DFT results

We ran DFT (PBEsol) on intermetallic ZrAuGa in P6₃/mmc (remark: without LO-TO splitting) and found that its maximum zone-center phonon frequency (no LO-TO splitting) is 224 cm-1.
We ran MACE-MPA-0 (machine-learned potential) on the lanthanum iridium oxide La₂IrO₅ in I4/m (-1.6% biaxial strain in the (100) plane) and found that its total energy per atom referenced to zero strain is 4.612 meV atom⁻¹ and its average in-plane stress (tensile positive) is -3.146 GPa.
We ran HSE06 hybrid DFT on intermetallic Li₂CdSn in F4̄3m and found that its DOS within ~0.2 eV of EF is 0.036 states/eV per atom.
We ran HSE12s on PbZn₃S₂Se₂ in Pmm2 and found that its effective mass of electrons is 0.46 m_0.
When Au₂InSeS₂ in Cc is calculated with HSE06 hybrid DFT, the calculated band gap Eg is 0.00 eV.
We ran PET-OMat-S (machine-learned potential) on the hafnium germanide HfGe in Pnma and found that its formation enthalpy is -0.63 eV atom⁻¹.
When the lead scandium bismuth oxide Pb₂ScBiO₆ in R3̄ is calculated with DFT-LDA (remark: doubtful: it includes the strain energy of another functional's geometry), the formation enthalpy is -1.91 eV atom⁻¹.
When the cobalt manganese fluoride CoMnF₆ in R3̄ is calculated with HSE06 hybrid DFT, the calculated band gap Eg is 2.11 eV.
We ran SevenNet-0 (machine-learned potential) on PtSTe in F4̄3m and found that its aggregate compressional wave velocity VP is 1.883 km s⁻¹, its vt (polycrystal) is 0.649 km s⁻¹ and its Debye temperature from elastic wave velocities is 75.71 K.
We ran evGW0@r2SCAN on ScGe₂BiTe₅ in P3m1 (-1% biaxial strain in the (0001) plane) and found that its calculated band gap Eg is 0.95 eV.
We ran r2SCAN meta-GGA on In3Sb2As in I4/mmm (+0.8% uniaxial strain along [110]) and found that its a is 4.236 Å, its cell length c is 17.86 Å, its density is 6.868 g/cm3, its mean nearest-neighbor separation is 2.899 Å, its smallest first-neighbour distance of indium is 2.812 Å and its distance from In to its farthest first-shell neighbor is 3.125 Å.
We ran HSE06 hybrid DFT on the lithium scandium rhodium antimonide LiScRhSb in F4̄3m (remark: without LO-TO splitting) and found that its maximum zone-center phonon frequency (no LO-TO splitting) is 380 cm-1.
When Ag₂CdSiSTe₃ in Cm (Cm order with 50% unlike pairs) is calculated with HSE06 hybrid DFT, the density is 5.452 g/cm3, the mean nearest-neighbor separation is 2.466 Å, the a is 11.86 Å, the lattice parameter b is 8.902 Å, the cell length c is 8.904 Å and the conventional unit cell angle β is 91.42 deg.
When Zr3PtNiCuAl3 in P-6 is calculated with r2SCAN meta-GGA, the DOS within ~0.2 eV of EF is 0.479 states/eV per atom, the Hill shear modulus is 69.76 GPa, the isotropic Young's modulus in the Voigt–Reuss–Hill (VRH) scheme is 180.8 GPa, the elastic tensor component C11 is 232.2 GPa, the elastic tensor component C12 is 85.84 GPa and the elastic tensor component C13 is 126.3 GPa.
We ran r2SCAN meta-GGA on the sodium gallium chromium oxide NaGaCr₂O₈ in C2/m (+2.4% biaxial strain in the (100) plane) and found that its total energy per atom referenced to zero strain is 5.141 meV atom⁻¹ and its average in-plane stress (tensile positive) is 2.705 GPa.
We ran r2SCAN+D3(BJ) on Po₃AsP in P2/c (+2.25% biaxial strain in the (100) plane, other dimensions held) and found that its mean nearest-neighbor separation is 2.773 Å, its smallest first-neighbour distance of phosphorus is 2.688 Å and its distance from P to its farthest first-shell neighbor is 3.295 Å.
When ScGe₂BiS₅ in R3m is calculated with optPBE-vdW, the mean atomic volume is 24.0 A^3/atom.
When intermetallic FePtNiCu in I4̄m2 is calculated with DFT (PBEsol), the DOS within ~0.2 eV of EF is 0.517 states/eV per atom, the average band velocity magnitude at EF is 4.507 10⁵ m/s, the spin polarization ratio near the Fermi energy is -31.86 %, the maximum local spin moment is 2.941 Bohr magnetons, the magneto-crystalline anisotropy energy (MAE) per volume (positive values favour an easy axis) is 0.927 MJ/m³ and the orbital moment of the most magnetic element is 0.080 Bohr magnetons.
We ran DFT (PBEsol) on Pb₂Mg₂SSe₃ in P4mm (remark: without LO-TO splitting) and found that its maximum zone-center phonon frequency (no LO-TO splitting) is 269 cm-1.
When Ca3RuO6 in C2/m (on the lattice of Ba3RuO6) is calculated with r2SCAN meta-GGA, the total magnetic moment per atom is 0.20 μ_B/atom.
When the indium tantalum oxide InTaO₄ in Cmcm (-2.4% biaxial strain in the (001) plane, other dimensions held) is calculated with M06-SX, the calculated Eg (direct) is 5.604 eV.
We ran RPA@r2SCAN on the barium cobalt germanide BaCo₂Ge₂ in I4/mmm (remark: doubtful: it includes the strain energy of another functional's geometry) and found that its formation enthalpy is -0.34 eV atom⁻¹.
When Mg3Y3PtCu2 in P-62m (at 8 GPa) is calculated with r2SCAN meta-GGA, the DOS within ~0.2 eV of EF is 0.917 states/eV per atom.
When Mg₂MnIBr₅ in Cm (spins alternating (001) planes) is calculated with PBEsol+SOC, the maximum local spin moment is 4.385 Bohr magnetons and the maximum on-site orbital magnetic moment (absolute value) is 0.016 Bohr magnetons.
When intermetallic TiCoPtAl in I4̄m2 is calculated with RPA@r2SCAN, the formation enthalpy is -0.76 eV atom⁻¹.
We ran AM05 on the yttrium tantalum oxide YTa₇O₁₉ in P6̄c2 (+1.5% biaxial strain in the (0001) plane) and found that its calculated Eg (direct) is 3.196 eV.
When SrMnAlIn2 in P4/mmm is calculated with HSE06 hybrid DFT (remark: not the ground state; doubtful), the calculated band gap Eg is 0.00 eV.
We ran M06-SX on AuNCO in Cmcm (at 8 GPa) and found that its calculated band gap Eg is 1.74 eV.
We ran rMS-RPBEl on ordered FeSi₀.₂₅Ge₀.₇₅ in Cm (no spin) and found that its DOS within ~0.4 eV of EF is 1.088 states/eV per atom.
When Ba2CaCu2Tl2O8 in I4/mmm is calculated with SG4, the mean atomic volume is 14.5 A^3/atom. In the lab, it shows a volume of 14.52 Å³/atom (diffraction).
When ScAgS₂O₈ in C2/m is calculated with DFT (PBEsol), the optical absorption threshold at 10 per micron is 4.561 eV, the R at 589 nm is 8.491 %, the refractive index at a wavelength of 589 nm is 1.823, the optical extinction coefficient at a wavelength of 589 nm is 0.000, the refractive index at a wavelength of 193 nm is 1.935 and the optical extinction coefficient at a wavelength of 193 nm is 0.296.
We ran rMS-RPBEl on the hafnium cobalt germanide HfCo₄Ge₃ in I4/mmm (remark: doubtful: it includes the strain energy of another functional's geometry) and found that its formation enthalpy is -0.29 eV atom⁻¹.